DFT results

formula & symmetry & case & method & cell volume per atom [Å3/atom] & measured \\
\hline
YAg$_3$Br$_6$ & Fm-3m, cubic & - & PBEsol & 32 & - \\
Cd4SeSTe2 & Pm & +2.4% biaxial strain in the (001) plane & Stillinger-Weber (force field) & 31 & - \\
RuZrSr$_2$O$_6$ & I4/m, tetragonal & +2% [001] uniaxial strain & PBE & 13 & - \\
TiZrSiGe & Pmm2, orthorhombic & - & PBE & 17 & - \\
Sc2CdSnO6 & P-6m2 & - & MACE-MPA-0+D3(BJ) (machine-learned potential) & 13 & - \\
SnCo$_2$Au & P-6m2, hexagonal & - & PW91 & 17 & - \\
ZnAgZrC$_2$ & I-4m2, tetragonal & - & PBEsol & 18 & - \\
YScAl2O6 & P-3m1 & - & PBE & 11 & - \\
In$_2$PAs & P-4m2, tetragonal & - & GFN1-xTB (tight binding) & 27 & - \\
Bi$_3$Ni$_4$Sb & P-6m2, hexagonal & - & PBEsol & 18 & - \\
CdAs$_2$O$_6$ & P-31m, trigonal & -1.5% (0001) biaxial strain & LDA & 11 & unstrained CdAs2O6 (P-31m): volume = 10.91 Å³/atom (293 K, diffraction) \\
B2 CoBe & - & - & PET-OMat-S (machine-learned potential) & 9 & volume = 8.85 Å³/atom (diffraction) \\
Si$_3$C$_2$ & Imm2, orthorhombic & 20 GPa & PET-MAD-S 1.6 (machine-learned potential) & 11 & - \\
HfGeTiSiO8 & I-4m2 & at 5 GPa & PBEsol & 11 & - \\
TiHf$_2$Se$_4$Te$_2$ & P3m1, trigonal & +2.4% (0001) biaxial strain & r2SCAN+D3(BJ) & 27 & - \\
Fe3Ni3Si2 & Pmmm & - & PBE & 11 & - \\
NbTaLi$_2$O$_6$ & C2, monoclinic & - & WC & 12 & - \\
Si$_3$CGe$_2$ & P3m1, trigonal & - & SevenNet-0 (machine-learned potential) & 17 & - \\
Cd2SSe & P-4m2 & +1.5% biaxial strain in the (001) plane & PET-OMat-S (machine-learned potential) & 28 & - \\
Ca2ZnAs2 & I4/mmm & - & PBEsol+D3(BJ) & 26 & - \\
Fe$_2$Mn & C2/m, monoclinic & -2.4% (010) biaxial strain & PBEsol & 10 & - \\
AlGa$_3$TlAs$_5$ & R3m, rhombohedral & - & BLYP+D3(BJ) & 25 & - \\
In$_8$As$_5$Sb$_3$ & Pm, monoclinic & -1.5% (100) biaxial strain & PBE & 32 & - \\
TiFeLa$_2$O$_6$ & P4/mmm, tetragonal & 3 GPa & MACE-MPA-0 (machine-learned potential) & 12 & - \\
moschelite (HgI) & - & - & SevenNet-0+D3(BJ) (machine-learned potential) & 35 & volume = 35.39 Å³/atom (diffraction) \\
PbCdS2 & P3m1 & at 1 GPa & r2SCAN & 29 & - \\
TaVSe5 & C2/m & - & PET-MAD-S 1.6 (machine-learned potential) & 32 & - \\
PbSiGe2 & R3m & - & PET-OMAD-S (machine-learned potential) & 26 & - \\
GaIn$_2$N$_3$ & P3m1, trigonal & - & PBEsol & 14 & - \\
PbZn$_3$SSe$_2$Te & Pm, monoclinic & - & PET-OMAD-S (machine-learned potential) & 26 & - \\
CsCl-type ZnY & - & - & SevenNet-0 (machine-learned potential) & 23 & volume = 22.90 Å³/atom (diffraction) \\
Al$_2$TiAg & P-6m2, hexagonal & - & PBE & 17 & - \\